Computed values

Compound & Space group & Case & Method & Remark & Result & observed \\
\hline
KAuO$_{2}$ (potassium aurate) & No. 63 & - & PBEsol & doubtful & lattice constant a 4.320 Å & - \\
Ba2ZrTiO6 & P4/mmm & +1% biaxial strain in the (100) plane & PBE+U & - & computed smallest direct gap 2.398 eV & - \\
WMo & No. 65 & -1% isotropic strain within the (010) plane & PET-OMat-S (machine-learned potential) & - & lowest optical phonon at the zone centre (negative if imaginary) 147.4 cm⁻¹ & - \\
SnGeTe$_{2}$ & No. 166 & - & mBJ & - & computed band gap 0.40 eV & - \\
CaCl2-type CaBr2 & Pnnm & +1% uniaxial strain along [010] & HSE06@PBE & - & computed smallest direct gap 5.936 eV & - \\
L12 MnPt$_{3}$ & - & at a pressure of 12 GPa & LDA & - & volume 13.6 Å³ per atom & MnPt3 (Pm-3m) at ambient pressure: volume = 14.80 Å³/atom (diffraction) \\
Hf$_{2}$MoN$_{3}$ & No. 139 & - & PBEsol & doubtful & density of states within about 0.2 eV of the Fermi level 0.405 states/eV per atom & - \\
Hf3Cu & Pm-3m & - & PET-OMat-S (machine-learned potential) & - & energy of formation 0.09 eV per atom & - \\
Pb$_{2}$ZrHfO$_{6}$ & No. 99 & - & SevenNet-l3i5 (machine-learned potential) & - & volume 14.9 Å³ per atom & - \\
ZrTi$_{5}$N$_{6}$ & No. 12 & - & PET-OMat-S (machine-learned potential) & - & energy of formation -1.76 eV per atom & - \\
Au5Ag6In3 & P3m1 & -1.5% biaxial strain in the (0001) plane & PBEsol & doubtful & energy relative to the unstrained cell 3.502 meV/atom & - \\
RbNbF$_{3}$ & No. 221 & +1.2% [110] uniaxial strain & PBE & - & density 4.732 g/cm³; mean distance to the nearest neighbour 2.351 Å; shortest distance from Rb to its first shell of neighbours 3.043 Å; longest distance from Rb to its first shell of neighbours 3.117 Å; mean transverse strain -0.634 % & - \\